When BiIn3Sb2Te9 (space group Cm) is calculated with r²SCAN+D3(BJ), the calculated energy gap is 0.22 eV.

When cubic Hf12Ir3Pt (space group Fm-3) is calculated with r²SCAN-L, the electronic density of states near the Fermi level (within about 0.4 eV) is 1.092 states/eV per atom.

When a neutral Ru vacancy in Y2RuNi (space group Fm-3m) (32-atom cell, from the pure elements) is calculated with hybrid DFT (HSE06) (remark: doubtful: it includes the strain energy of another functional's geometry), the E_form is 1.10 eV.

When substitutional tin on the iridium site in cubic IrNb3 (space group Pm-3n) (1 in 8) is calculated with PET-OMAD-S (machine-learned potential), the substitutional energy is 1.16 eV.

We ran hybrid DFT (HSE06) on a neutral vacancy on the vanadium sublattice in hexagonal AlNV2 (space group P63/mmc) (32-atom cell) and found that its electronic density of states near the Fermi level (within about 0.4 eV) is 0.428 states/eV per atom.

When rhombohedral BrHOZr (space group R3m) is calculated with HSE06+D3, the calculated energy gap is 4.58 eV.

We ran hybrid DFT (HSE06) on K3Na3Bi2 (space group P3m1) and found that its calculated energy gap is 0.34 eV.

We ran HISS on a (11-20) slab of rhombohedral AsISr2 (space group R-3m) (9.1 Å film) and found that its VBM depth below vacuum is 3.96 eV.

In experiments on IrGa2 (Cmcm), the volume is 15.32 Å³/atom (diffraction). When IrGa2 (space group P-62m) is calculated with DFT (r2SCAN), the average volume per atom is 14.8 A^3/atom.

When a (10-11) slab of trigonal Bi2O6U (space group P-3m1) (9.5 Å film) is calculated with HISS, the calculated smallest direct gap is 3.734 eV.

When a neutral O interstitial in Ca2Mg3Zn (space group R-3m) (24-atom cell) is calculated with PBEsol+U, the electronic density of states near the Fermi level (within about 0.4 eV) is 0.595 states/eV per atom.

When the (110) surface of Zr5Fe4Co (space group P4/mmm) (6.6 Å film) is calculated with MACE-MPA-0 (machine-learned potential), the surface energy γ is 1.82 J/m².

When tetragonal gadolinium molybdate (Gd2Mo3O12) (space group P-421m) is calculated with DFT (r2SCAN), the E_f is -2.74 eV per atom.

We ran DFT (r2SCAN) on monoclinic Ag6InNi3Sb (space group Cm) and found that its electronic density of states near the Fermi level (within about 0.4 eV) is 0.472 states/eV per atom.

We ran hybrid DFT (HSE06) on Y substituting for Ca in CaB2C2 (space group I4/mcm) (1 in 8) (remark: doubtful: it includes the strain energy of another functional's geometry) and found that its substitutional energy is -0.78 eV.

We ran hybrid DFT (HSE06) on a neutral vacancy on the zinc sublattice in orthorhombic zinc gallium oxide (ZnGa2O4) (space group Imma) (28-atom cell, from the pure elements) (remark: doubtful: it includes the strain energy of another functional's geometry) and found that its E_form is 6.92 eV.

When neutral selenium on the tellurium site (site 1 of 4) in monoclinic ordered PbSnSe0.75Te1.25 (space group Cm) (32-atom cell, from the pure elements) is calculated with hybrid DFT (HSE06), the E_form is -0.20 eV.

When a (1 1 0) slab of tetragonal AlCo2Ir (space group P4/mmm) (5.5 Å film) is calculated with hybrid DFT (HSE06) (remark: doubtful), the electronic density of states near the Fermi level (within about 0.2 eV) is 0.292 states/eV per atom and the DOS spin polarization near EF is 36.03 %.

We ran DFT-PBEsol on rhombohedral Pt3Ru2 (space group R-3m) and found that its elastic stiffness constant C33 is 497.1 GPa, its elastic stiffness constant C44 is 78.56 GPa, its Poisson's ratio (Hill) is 0.324, its polycrystalline P-wave velocity is 5.072 km s⁻¹, its transverse elastic wave velocity in the polycrystal is 2.590 km s⁻¹ and its θD from elastic constants is 355.4 K.

When substitutional antimony on the silicon site (site 5 of 5) in tetragonal ordered RuGe0.125Si0.875 (space group P4/mmm) (14.3% Sb) is calculated with DFT-PBEsol, the electronic density of states near the Fermi level (within about 0.4 eV) is 0.277 states/eV per atom.

When a (1 0 0) slab of tetragonal CaGe2PtSi (space group I4mm) (17.4 Å film) is calculated with DFT (r2SCAN), the average nearest-neighbor distance ⟨dNN⟩ is 2.568 Å, the extent of the slab's atomic coordinates along the surface normal is 15.64 Å and the shortest interatomic distance is 2.326 Å.

When the (100) surface of InAl5As6 (space group C2) (6.1 Å film) is calculated with DFT (r2SCAN), the EA is 4.85 eV.

When neutral copper in an interstitial position in rhombohedral F6GaRu (space group R-3) (32-atom cell, from the pure elements) is calculated with DFT-PBEsol, the E_form is 2.16 eV.

We ran r²SCAN+SOC on substitutional scandium on the calcium site in rhombohedral CaCu3S3 (space group R-3) (1 in 8) and found that its electronic density of states near the Fermi level (within about 0.4 eV) is 0.612 states/eV per atom.

When orthorhombic CrO4W (space group Cmmm) is calculated with DFT-PBEsol (remark: not the ground state), the electronic density of states near the Fermi level (within about 0.2 eV) is 0.220 states/eV per atom, the DOS spin polarization near EF is 13.35 % and the largest local magnetic moment (spin contribution) is 2.450 Bohr magnetons.

We ran hybrid DFT (HSE06) on a (0 1 0) slab of monoclinic As2K (space group C2/m) (10.9 Å film) and found that its surface energy γ is 0.41 J/m².

We ran hybrid DFT (HSE06) on a neutral native sulfur interstitial in cubic magnesium monosulfide (MgS) (space group F-43m) (54-atom cell) and found that its calculated maximum bandgap in the neighbourhood of the Fermi energy is 3.773 eV and its calculated energy separation between the highest filled and lowest empty states is 3.773 eV.

We ran DFT (r2SCAN) on a (0 1 0) slab of orthorhombic HgS3Zn2 (space group Fdd2) (17.6 Å film) and found that its average nearest-neighbor distance ⟨dNN⟩ is 2.342 Å, its extent of the slab's atomic coordinates along the surface normal is 16.00 Å and its shortest interatomic distance is 2.245 Å.

When substitutional mercury on the gold site in tetragonal Ag3Au (space group I4/mmm) (1 in 8) is calculated with MN12-L, the electronic density of states near the Fermi level (within about 0.4 eV) is 0.262 states/eV per atom.

Experiment gives Zn2SnO4 (Fd-3m) an ionisation energy of 7.94 eV. We ran DFT (r2SCAN) on a (1 1 0) slab of orthorhombic dizinc stannate (Zn2SnO4) (space group Cmmm) (9.6 Å film) and found that its VBM depth below vacuum is 6.67 eV.

We ran DFT (r2SCAN) on a neutral Se vacancy (site 2 of 3) in Tl2SiSe3 (space group P-1) (36-atom cell, from the pure elements) and found that its E_form is 2.18 eV.

We ran hybrid DFT (HSE06) on a (1 1 0) slab of tetragonal CaLa4Zn5 (space group P4/mmm) (7.8 Å film) (remark: doubtful: it includes the strain energy of another functional's geometry) and found that its surface energy γ is 0.80 J/m².